Calculated properties

DD-PBE0 on HSE06 geometries gives the C–Cu complex (C_O–Cu_i) in α-quartz silicon(IV) oxide (P3221) (charge +1, spin 1, about C1 symmetry, nucleus: O with 2 Si at 1.61 to 1.62 Å, 2.7 Å from the atom with the most spin) (remark: the ground state is unsure) an isotropic ¹⁷O hyperfine coupling a of -12.0 MHz, an axial ¹⁷O hyperfine coupling b (A∥ = a + 2b) of -2.28 MHz, a quadrupole coupling eQVzz/h of ¹⁷O of -5.19 MHz and a net spin on the atom (in its Voronoi cell) of 0.032 electrons.

r²SCAN molecular dynamics predicts that the recoil ejection of N from the surface of rearranged form of bare β-Si3N4(0001) (kick along the outward normal to the N atom, which has 3 N-Si bonds to the surface and lies 0.46 Å below the highest atom, 1.50 nm² cell at 0 K, one trajectory after a recoil of 11.79 eV) has a magnetic moment within the N's atomic spheres (at 67.49 fs) of 1.88 μB.

r²SCAN+rVV10//rev-vdW-DF2 predicts that CH3N(CH3)CH2CH2NCH3* → CH3N(CH3)CH2CHNCH3* + H* on Ni/Si-terminated NiSi(111) (remark: the same calculation in rev-vdW-DF2 missed its lab check) has an activation barrier from the adsorbed reactant of 1.16 eV.

RPBE gives Ta-site Ge (Ge_Ta) in θ-tantalum(III) nitride (remark: not checked against measurements) a lowest principal value of the elastic dipole (positive if it expands the crystal) of 0.4 eV, a middle principal value of the elastic dipole (positive if it expands the crystal) of 0.4 eV and a highest principal value of the elastic dipole (positive if it expands the crystal) of 8.9 eV.

rev-vdW-DF2//r²SCAN+rVV10 gives the reaction Co* + 2 Cl* + pyridine(g) → CoCl2(py)(g) (py = pyridine) at the added Co atom (originally bonded to 4 Cl) on CoCl2(10-14) with one added CoCl2 unit (1.49 nm² cell) (remark: not checked against measurements) an overall reaction energy per atom removed of -0.06 eV.

RPBE//rev-vdW-DF2 predicts that the reaction Al(acac)Cl2* → AlCl2* + acac* on Al/Ir-terminated IrAl(110) (acac: acetylacetonate) has an energy of the transition state relative to the gas-phase reactant of 0.93 eV.

ωB97M-V//ωB97X-D3(BJ) predicts that the gas-phase dissociation Sn(SiMe3)Cl3⁺ → Sn(SiMe3)Cl2⁺ + Cl (remark: not checked against measurements) has a dissociation energy at 0 K of 1.64 eV.

ωB97M-V//ωB97X-D3(BJ) predicts that the gas-phase reaction MoH(CO)4⁻ → Mo(CO)4 + H⁻ (remark: not checked against measurements) has a dissociation energy at 0 K of 3.82 eV.

HSE06 on r²SCAN geometries gives an O atom (bonded to 4 Zn; to 2 In and 3 Zn without the defect; 3.81 Å from the defect) at an O vacancy (charge +2; the missing O was bonded to 4 In; nearest metals In at 2.1 Å, In at 2.2 Å, In at 2.4 Å, In at 2.8 Å and Zn at 3.0 Å) in amorphous InZnO_x (In/Zn = 1/2) (remark: such values missed their lab check; a learned potential made the glass; includes a lasting rearrangement of the glass; the sign means little, as η is near 1) a quadrupole coupling C_Q of ¹⁷O of -2.58 MHz.

HSE06 predicts that a C dangling bond (backed by three C, a C on a Si site of the top layer) with N in place of the C near the interface of SiO2 on the polar faces of 4H-SiC (model 4) (1.1 Å into the 4H-SiC from interface 1, the Si face, (0001), of 4H-SiC against SiO2) (remark: one site in one model; this method missed its lab check) has a transition level above valence band of 4H-SiC (+1/0) of 0.79 eV.

PBEsol gives rutile TiO2 with 1 Er for Ti and 1 F for O in 8 formula units (lowest arrangement found, stress-free, space group Cm, the ideal rutile cell's axes a ≤ b) (remark: not checked against measurements) a lattice constant a of 4.689 Å, a lattice constant b of 4.689 Å, a lattice constant c of 3.007 Å, a volume per formula unit of 33.02 Å³ and a largest deviation of a cell angle from 90° of 2.8 degrees.

r²SCAN gives an excess hydrogen atom in a-Ti35Al15N50 (in one cell, at the most stable site, with nearby atoms Al 1.84, Ti 1.92, Ti 2.06 Å away) (remark: a learned potential made the glass) a Bader charge of H of -0.76 e, a rough partial volume of H of 0.9 Å³, a change in the cell's magnetic moment on adding H of -0.40 μB and a largest displacement of a host atom (one of N) of 0.07 Å.

TASK predicts that O interstitial near the amorphous HfO2/amorphous In3GaZn2O8 interface (5.9 Å into the amorphous HfO2 from interface 1, bonded to 2 Hf + 1 O at charge +2, bonded to 3 Hf at charge -2) (remark: one site in one model; a metastable level in HSE06; the glass itself may hold the carrier; includes a wider rearrangement of the stack; the defect moves or rebonds away from this site; not converged with the cell's size; the same calculation in HSE06 missed its lab check) has a transition level above valence band of amorphous In3GaZn2O8 (+2/+1) of 1.13 eV.

r²SCAN ΔSCF on r²SCAN+rVV10 geometries predicts that a C atom (bonded to H and 2 C) of intact adsorbed acetylacetone (enol) on hydroxylated monoclinic ZrO2(-111) surface (4.5 bridging OH/nm²) (coverage 0.75 per nm²) (remark: its lab check passed, but had no case like this; at best metastable, as a reacted form is lower; a bond of the surface opens) has a core-level C 1s binding energy (from the vacuum level of the adsorbate-free surface, calibrated to one measured line) of 289.20 eV.

PBEsol on HSE06 geometries predicts that the Al–Ga complex (Al_Si–Ga_Si) in elemental silicon-I (charge -1, spin 1/2, about C3v symmetry, nucleus: Si with 4 Si at 2.35 to 2.36 Å, 5.83 Å from the atom with the most spin, mean of 3 alike) (remark: the isotropic part lacks core polarization) has an isotropic ²⁹Si hyperfine coupling a of -9.76 MHz and an axial ²⁹Si hyperfine coupling b (A∥ = a + 2b) of -1.79 MHz.

transition-state theory on ωB97M-V//r²SCAN+rVV10 gives the reaction [C2H5S]* + HfCp(NMe2)3 → NMe2* + [C2H5S]Hf(C5H5)(NMe2)2 (HfCp(NMe2)3 = (cyclopentadienyl)tris(dimethylamido)hafnium) at a full inhibitor layer of ethanethiol (bound by EtSH + OH* → C2H5S* + H2O; 3.3 per nm²), less one molecule per cell, on a-HfO2 slab with 6.7 surface OH per nm² (1.19 nm² cell, gas at 10 Pa) (remark: not checked against measurements; a lower path may exist; from a constrained structure, not a true saddle; one patch of a glass that a learned potential made; the products lie above the transition state; the separated products may be too high; with estimated vibrations) a log10 of the net rate per site in s⁻¹, ignoring competing reactions (150 °C) of -3.9, a log10 of the net rate per site in s⁻¹, ignoring competing reactions (250 °C) of -4.1 and a log10 of the net rate per site in s⁻¹, ignoring competing reactions (350 °C) of -4.6.

PBEsol gives the asymmetric 35.4° grain boundary (1 -4 1)/(-11 -4 5) (Σ27) in bcc Mo (remark: not checked against measurements) a grain boundary energy of 2.12 J/m².

PBEsol predicts that Li2RhAl (F-43m) has a lattice constant a of 5.937 Å. As measured, it has a = 6.011 Å (diffraction).

rev-vdW-DF2//r²SCAN+rVV10 gives the reaction GaH(g) + NH2* → NH(GaH2)* (insertion in a surface bond) at a surface Al atom on AlN(0001) with co-adsorbed H on surrounding sites (H on three top atoms in four, a neighbouring Al bears H, 1.00 nm² cell) (remark: not checked against measurements; a lower path may exist; the surface rearranged as it relaxed) an activation barrier (from the adsorbed state) of 2.74 eV, a transition-state energy (relative to the separated reactants) of 0.34 eV and a reverse barrier of 2.13 eV.

ωB97M-V/SMD//B3LYP-D4 gives the scission of the B–O bond in the borosilicate glass model cluster B(OH)2-OSi(OH)3 by aqueous H2PO4⁻ (3 further explicit waters, etchant at 1 mol/L, associative path) (remark: this method missed its lab check) an electronic energy of the product complex relative to the separated reactants of -63.5 kJ/mol.

r²SCAN+rVV10 gives La,Nb-codoped polar orthorhombic HfO2 (Pca2₁) with 6.25% La and 6.25% Nb on the cation sites (stress-free, one quasi-random Hf28La2Nb2O64 cell, uniform polarization reversal with the polar and spacer layers swapping roles) (remark: not checked against measurements; another path to the same state is lower) a switching barrier of 67.7 meV per formula unit.

r²SCAN gives the Σ21 coincidence site lattice (541)[-111] symmetric tilt boundary in face-centred cubic Al a radius of the largest interstitial hole, to the nearest nucleus of 2.17 Å.

transition-state theory on HSE06-D3(BJ)//r²SCAN+rVV10 gives the reaction O-H* + AlMe3 → O-AlMe2* + CH4 (AlMe3 = trimethylaluminium) at a full inhibitor layer of bis(dimethylamino)dimethylsilane (bound by SiMe2(NMe2)2 + H* → SiC4H12N* + C2H7N; 1.8 per nm²) on a-Al2O3 slab with 7.2 surface OH per nm² (1.11 nm² cell, gas at 10 Pa) (remark: not checked against measurements; one patch of a glass that a learned potential made; the slab has a lower form; with estimated vibrations) a log10 of the net rate per site in s⁻¹, ignoring competing reactions (150 °C) of -0.3, a log10 of the net rate per site in s⁻¹, ignoring competing reactions (250 °C) of 2.2 and a log10 of the net rate per site in s⁻¹, ignoring competing reactions (350 °C) of 2.0.

r²SCAN + defect scattering theory predicts that off-center C on Al's site in Pt2Al3 (P-3m1) (the 1a Al site) (remark: not checked against measurements) has a residual resistivity in the dilute limit (averaged over directions) of 14.4 μΩ cm per at.%, a residual resistivity in the dilute limit (along a) of 9.32 μΩ cm per at.% and a residual resistivity in the dilute limit (along c) of 24.6 μΩ cm per at.%.

rev-vdW-DF2//r²SCAN+rVV10 gives the removal of one surface atom as RuBr4(g) on clean Ru(0001) surface after uptake of 5.3 Br atoms/nm² (0.76 nm² cell) (remark: not checked against measurements; an upper bound) a removal energy (at the easiest site found, with any ligands taken from the surface) of 10.93 eV.

LAK on r²SCAN geometries gives an O atom (bonded to 1 In, 1 Ga and 1 Zn at 1.84 to 2.15 Å) in non-crystalline In–Ga–Zn oxide with [In]:[Ga]:[Zn] = 2:1:1 (defect-free, quenched sample 4) (remark: such values missed their lab check; a learned potential made the glass) a quadrupole coupling C_Q of ¹⁷O of 4.73 MHz.

PBE0-D3(BJ) predicts that the gas-phase reaction GeEt4 + HF → GeEt3F + C2H6 has a reaction enthalpy at 298 K of -91.0 kJ/mol and a reaction entropy at 298 K and 1 bar of 24 J/(mol K).

r²SCAN gives H interstitial near the amorphous Al2O3/amorphous In3GaZn2O8 interface (0.2 Å into the amorphous Al2O3 from interface 2, bonded to 1 O at charge +1, bonded to 1 Ga at charge -1, Fermi level at the VBM of amorphous In3GaZn2O8, against H2 molecules) (remark: one site in one model; not checked against measurements) a formation energy (charge -1) of 2.94 eV.

r²SCAN predicts that an O atom (bonded to 2 In and 1 Ga; 3.26 Å from the defect) at an O vacancy (charge +2; the missing O was bonded to 3 In and 1 Ga; nearest metals In at 2.4 Å, In at 2.6 Å, Ga at 2.7 Å, In at 3.0 Å and Zn at 3.6 Å) in amorphous InGaZnO4 of low density (4.75 g/cm³) (remark: such values missed their lab check; a learned potential made the glass; the structure isn't a minimum in HSE06; includes a lasting rearrangement of the glass) has a quadrupole coupling C_Q of ¹⁷O of 5.68 MHz and a field-gradient asymmetry η of 0.09.

r²SCAN on r²SCAN+rVV10 geometries gives the reaction Si-C + NH3 → Si-NH2 + H-C of one molecule with one Si-C bond in a-SiOC (9 at.% C, H-free, Si42C10O64 supercell) (at one 1.89 Å bond picked as typical, with the attacked Si bonded to 3 O and 1 C, and the leaving C to 4 Si at angles of 107°, 114° and 117° to the bond) (remark: not checked against measurements; the glass is a bond-switching model; other bonds change too) an energy of the molecule beside the bond before it reacts (relative to the free gas and the empty glass) of 0.27 eV.

r²SCAN gives an O atom (bonded to 1 In and 2 Ga; to 2 In and 2 Ga without the defect; 2.98 Å from the defect) at an O vacancy (charge +2; the missing O was bonded to 2 In and 2 Ga; nearest metals Ga at 2.0 Å, In at 2.4 Å, In at 3.0 Å, Ga at 3.1 Å and In at 3.3 Å) in amorphous InGaO_x (In/Ga = 1/5) (remark: not checked against measurements; a learned potential made the glass; includes a lasting rearrangement of the glass; without the cell's charged background, about 0.2 eV higher per unit of positive charge; with the core hole its sign may differ) an initial-state O 1s binding-energy shift (relative to its element's mean in the defect-free film) of 0.25 eV and an initial-state O 1s binding-energy shift (relative to the same atom without the defect) of 0.22 eV.

r²SCAN-D4//ωB97X-D3(BJ) gives the gas-phase dissociative electron attachment e⁻ + In(CH2tBu)Cl2 → In(CH2tBu)Cl⁻ + Cl (remark: not checked against measurements) a thermochemical threshold energy at 0 K of 1.90 eV.